scandium aluminate (Cm, no. 8) by SevenNet-l3i5 (machine-learned potential) -> polycrystalline shear modulus in the Voigt-Reuss-Hill approximation 65.67 GPa, Hill-averaged Young's modulus 173.1 GPa, Poisson's ratio (Voigt–Reuss–Hill average) 0.318, aggregate compressional wave velocity VP 8.258 km/s, polycrystalline transverse sound velocity 4.268 km/s, ΘD (elastic) 638.7 K [observed: ScAlO3 (perovskite, Pnma): shear modulus = 140 GPa (isotropic aggregate), longitudinal speed of sound = 10.08 km/s (isotropic aggregate), transverse speed of sound = 5.72 km/s (isotropic aggregate value)]
HfCoPt2Si4 (Pm, no. 6) by PET-OMat-S (machine-learned potential) -> polycrystalline shear modulus in the Voigt-Reuss-Hill approximation 54.68 GPa, Hill-averaged Young's modulus 144.5 GPa, Poisson's ratio (Voigt–Reuss–Hill average) 0.322, aggregate compressional wave velocity VP 4.486 km/s, polycrystalline transverse sound velocity 2.301 km/s, ΘD (elastic) 312.0 K
ordered Si0.5Ge0.5 (P3m1, no. 156) by PET-OMat-S (machine-learned potential) -> polycrystalline shear modulus in the Voigt-Reuss-Hill approximation 52.24 GPa, Hill-averaged Young's modulus 126.1 GPa, elastic stiffness coefficient c11 148.8 GPa, elastic stiffness coefficient c12 37.32 GPa, elastic stiffness coefficient c13 28.70 GPa, elastic stiffness coefficient c33 157.5 GPa
cesium hexabromostannate (Fm-3m, no. 225) by DFT-PBE -> polycrystalline shear modulus in the Voigt-Reuss-Hill approximation 4.04 GPa, Hill-averaged Young's modulus 10.33 GPa, elastic stiffness coefficient c11 11.77 GPa, elastic stiffness coefficient c12 5.74 GPa, elastic stiffness coefficient c44 4.92 GPa
SrMnCoAs2 (I-4m2, no. 119) by MACE-MPA-0 (machine-learned potential) -> polycrystalline shear modulus in the Voigt-Reuss-Hill approximation 30.49 GPa, Hill-averaged Young's modulus 78.62 GPa, elastic stiffness coefficient c11 125.1 GPa, elastic stiffness coefficient c12 32.22 GPa, elastic stiffness coefficient c13 50.25 GPa, elastic stiffness coefficient c33 64.55 GPa
La3YN (Pm-3m) by MACE-MPA-0 (machine-learned potential) -> polycrystalline shear modulus in the Voigt-Reuss-Hill approximation 28.05 GPa, Hill-averaged Young's modulus 70.55 GPa, elastic stiffness coefficient c11 73.78 GPa, elastic stiffness coefficient c12 35.82 GPa, elastic stiffness coefficient c44 36.45 GPa
RuPtO4 (Cmmm, no. 65) by SevenNet-0 (machine-learned potential) -> polycrystalline shear modulus in the Voigt-Reuss-Hill approximation 57.69 GPa, Hill-averaged Young's modulus 161.0 GPa
NiCoIn (P63/mmc, no. 194) by PET-OMat-S (machine-learned potential) -> polycrystalline shear modulus in the Voigt-Reuss-Hill approximation 31.24 GPa, Hill-averaged Young's modulus 86.99 GPa, elastic stiffness coefficient c11 199.9 GPa, elastic stiffness coefficient c12 157.4 GPa, elastic stiffness coefficient c13 46.78 GPa, elastic stiffness coefficient c33 310.3 GPa
RuGa2 (Fddd, no. 70) by MACE-MPA-0 (machine-learned potential) -> polycrystalline shear modulus in the Voigt-Reuss-Hill approximation 79.82 GPa, Hill-averaged Young's modulus 205.8 GPa, Poisson's ratio (Voigt–Reuss–Hill average) 0.289, aggregate compressional wave velocity VP 5.397 km/s, polycrystalline transverse sound velocity 2.941 km/s, ΘD (elastic) 401.2 K [observed: Debye temperature = 450 K (orthorhombic TiSi2 type, ceramic, from elastic constants, ultrasonic pulse echo)]
TiRuC (P-62m, no. 189) by PET-MAD-S 1.6 (machine-learned potential) -> polycrystalline shear modulus in the Voigt-Reuss-Hill approximation 135.6 GPa, Hill-averaged Young's modulus 347.4 GPa, elastic stiffness coefficient c11 472.8 GPa, elastic stiffness coefficient c12 214.2 GPa, elastic stiffness coefficient c13 159.5 GPa, elastic stiffness coefficient c33 392.7 GPa
Na2PdAs2 (Cmcm) by DFT-PBEsol -> polycrystalline shear modulus in the Voigt-Reuss-Hill approximation 12.32 GPa, Hill-averaged Young's modulus 32.40 GPa, Poisson's ratio (Voigt–Reuss–Hill average) 0.315, aggregate compressional wave velocity VP 3.181 km/s, polycrystalline transverse sound velocity 1.653 km/s, ΘD (elastic) 195.8 K
YInN2 (P4/mmm, no. 123) by DFT-PBE -> polycrystalline shear modulus in the Voigt-Reuss-Hill approximation 98.67 GPa, Hill-averaged Young's modulus 243.1 GPa, elastic stiffness coefficient c11 294.7 GPa, elastic stiffness coefficient c12 63.91 GPa, elastic stiffness coefficient c13 94.05 GPa, elastic stiffness coefficient c33 265.4 GPa
HfSnS4 (P-3m1, no. 164) by DFT (LDA) -> polycrystalline shear modulus in the Voigt-Reuss-Hill approximation 27.06 GPa, Hill-averaged Young's modulus 66.61 GPa, elastic stiffness coefficient c11 144.1 GPa, elastic stiffness coefficient c12 31.96 GPa, elastic stiffness coefficient c13 12.17 GPa
CoNiAl (P3m1, no. 156) by PET-OMat-S (machine-learned potential) -> polycrystalline shear modulus in the Voigt-Reuss-Hill approximation 71.17 GPa, Hill-averaged Young's modulus 184.4 GPa, elastic stiffness coefficient c11 255.2 GPa, elastic stiffness coefficient c12 108.4 GPa, elastic stiffness coefficient c13 76.13 GPa, elastic stiffness coefficient c33 322.5 GPa
InGa3AlP5 (R3m, no. 160) by PET-OMat-S (machine-learned potential) -> polycrystalline shear modulus in the Voigt-Reuss-Hill approximation 43.55 GPa, Hill-averaged Young's modulus 108.9 GPa, Poisson's ratio (Voigt–Reuss–Hill average) 0.250, theoretical Vickers hardness (Hv, empirical model) 6.576 GPa, aggregate compressional wave velocity VP 5.841 km/s, polycrystalline transverse sound velocity 3.372 km/s
HfZrI4Cl4 (P2) by PBE+D3(BJ) -> polycrystalline shear modulus in the Voigt-Reuss-Hill approximation 5.72 GPa, Hill-averaged Young's modulus 14.49 GPa
hcp Cd (P63/mmc) by CHGNet 0.3.0 (machine-learned potential) -> polycrystalline shear modulus in the Voigt-Reuss-Hill approximation 4.17 GPa, Hill-averaged Young's modulus 12.08 GPa, elastic stiffness coefficient c11 49.21 GPa, elastic stiffness coefficient c12 42.42 GPa, elastic stiffness coefficient c13 30.75 GPa, elastic stiffness coefficient c33 47.62 GPa [observed: shear modulus = 24.132 GPa (cast), Young's modulus = 49.9 GPa (polycrystal, 291 K, cast, static or longitudinal vibrations), C11 = 110 GPa (hcp, single crystal, 298 K), C12 = 39.5 GPa (hexagonal, single crystal, 300 K), C13 = 40.6 GPa (single crystal, 298 K), C33 = 51.3 GPa (hcp, single crystal)]
NbVC (P3m1) by MACE-MPA-0 (machine-learned potential) -> polycrystalline shear modulus in the Voigt-Reuss-Hill approximation 68.26 GPa, Hill-averaged Young's modulus 186.2 GPa, elastic stiffness coefficient c11 375.2 GPa, elastic stiffness coefficient c12 154.3 GPa, elastic stiffness coefficient c13 158.0 GPa, elastic stiffness coefficient c33 362.7 GPa
CuGaSi (P-43m, no. 215) by PET-OMat-S (machine-learned potential) -> polycrystalline shear modulus in the Voigt-Reuss-Hill approximation 8.02 GPa, Hill-averaged Young's modulus 23.33 GPa, maximum phonon frequency at Γ (simulation cell) 302.2 cm⁻¹, energy relative to the ordered F-43m structure -7.810 meV per atom
NaMnAs (P4/nmm, no. 129) by DFT-PBEsol -> polycrystalline shear modulus in the Voigt-Reuss-Hill approximation 28.98 GPa, Hill-averaged Young's modulus 70.55 GPa, largest atomic spin magnetic moment 3.321 Bohr magnetons, Poisson's ratio (Voigt–Reuss–Hill average) 0.217, aggregate compressional wave velocity VP 4.245 km/s [observed: ordered moment = 4.01 μB (powder, for Mn, 14 K, neutron diffraction)]
NbSiC2 (Pm, no. 6) by PET-OMAD-S (machine-learned potential) -> polycrystalline shear modulus in the Voigt-Reuss-Hill approximation 71.24 GPa, Hill-averaged Young's modulus 190.9 GPa, Poisson's ratio (Voigt–Reuss–Hill average) 0.340, aggregate compressional wave velocity VP 7.709 km/s, polycrystalline transverse sound velocity 3.797 km/s, ΘD (elastic) 551.6 K
GaSn2N (P63/mmc, no. 194) by PET-OMAD-S (machine-learned potential) -> polycrystalline shear modulus in the Voigt-Reuss-Hill approximation 20.51 GPa, Hill-averaged Young's modulus 55.27 GPa, elastic stiffness coefficient c11 104.4 GPa, elastic stiffness coefficient c12 49.74 GPa, elastic stiffness coefficient c13 43.44 GPa, elastic stiffness coefficient c33 72.62 GPa
B1 indium nitride by DFT-r2SCAN -> polycrystalline shear modulus in the Voigt-Reuss-Hill approximation 109.1 GPa, Hill-averaged Young's modulus 273.6 GPa, elastic stiffness coefficient c11 292.4 GPa, elastic stiffness coefficient c12 132.2 GPa, elastic stiffness coefficient c44 134.2 GPa
ScInO3 (R32, no. 155) by DFT-PBEsol -> polycrystalline shear modulus in the Voigt-Reuss-Hill approximation 69.95 GPa, Hill-averaged Young's modulus 185.4 GPa, elastic stiffness coefficient c11 294.7 GPa, elastic stiffness coefficient c12 154.4 GPa, elastic stiffness coefficient c13 120.5 GPa
HfTiSi2O8 (I-4m2) by MACE-MPA-0 (machine-learned potential) -> polycrystalline shear modulus in the Voigt-Reuss-Hill approximation 98.33 GPa, Hill-averaged Young's modulus 255.5 GPa, elastic stiffness coefficient c11 364.8 GPa, elastic stiffness coefficient c12 88.66 GPa, elastic stiffness coefficient c13 143.3 GPa, elastic stiffness coefficient c33 453.4 GPa
ordered Ti0.5Hf0.5C (P3m1, no. 156) by SevenNet-l3i5 (machine-learned potential) -> polycrystalline shear modulus in the Voigt-Reuss-Hill approximation 65.94 GPa, Hill-averaged Young's modulus 176.7 GPa, Poisson's ratio (Voigt–Reuss–Hill average) 0.340
Ni3Sn2Bi2 (Cm, no. 8) by SevenNet-0 (machine-learned potential) -> polycrystalline shear modulus in the Voigt-Reuss-Hill approximation 18.18 GPa, Hill-averaged Young's modulus 50.89 GPa, Poisson's ratio (Voigt–Reuss–Hill average) 0.400, aggregate compressional wave velocity VP 3.301 km/s, polycrystalline transverse sound velocity 1.351 km/s, ΘD (elastic) 168.3 K
hexagonal barium chloride by DFT-r2SCAN -> polycrystalline shear modulus in the Voigt-Reuss-Hill approximation 15.85 GPa, Hill-averaged Young's modulus 41.58 GPa, elastic stiffness coefficient c11 58.87 GPa, elastic stiffness coefficient c12 30.65 GPa, elastic stiffness coefficient c13 25.08 GPa
ordered Mo0.5W0.5N (P3m1, no. 156) by SevenNet-l3i5 (machine-learned potential) -> polycrystalline shear modulus in the Voigt-Reuss-Hill approximation 87.84 GPa, Hill-averaged Young's modulus 243.2 GPa, maximum phonon frequency at Γ (simulation cell) 622.4 cm⁻¹, relative energy taking the P-6m2 atomic ordering with 8% unlike-species pairs as zero 6.224 meV per atom, Poisson's ratio (Voigt–Reuss–Hill average) 0.384, aggregate compressional wave velocity VP 6.182 km/s
Ag5CuSn2 (Pm) by MACE-MPA-0 (machine-learned potential) -> polycrystalline shear modulus in the Voigt-Reuss-Hill approximation 17.99 GPa, Hill-averaged Young's modulus 49.63 GPa
Nb2TaCo3 (Cm) by PET-OMat-S (machine-learned potential) -> polycrystalline shear modulus in the Voigt-Reuss-Hill approximation 33.44 GPa, Hill-averaged Young's modulus 94.65 GPa, Poisson's ratio (Voigt–Reuss–Hill average) 0.415, aggregate compressional wave velocity VP 4.703 km/s, polycrystalline transverse sound velocity 1.790 km/s, ΘD (elastic) 248.4 K
YScAl2N4 (P2/m, no. 10) by SevenNet-l3i5 (machine-learned potential) -> polycrystalline shear modulus in the Voigt-Reuss-Hill approximation 63.75 GPa, Hill-averaged Young's modulus 171.5 GPa, Poisson's ratio (Voigt–Reuss–Hill average) 0.345, aggregate compressional wave velocity VP 7.574 km/s, polycrystalline transverse sound velocity 3.684 km/s, ΘD (elastic) 558.0 K